DFT results

DFT (r2SCAN) run on orthorhombic TiWTc (#63) finished: imaginary part of the interband dielectric function at 3 eV = 29, imaginary part of the interband dielectric function at 5 eV = 18
DFT (r2SCAN) run on Na4SnO4 (P-1) finished: V/N = 14.8 Å^3/atom; vs experimental value: volume = 15.05 Å³/atom (293 K, diffraction)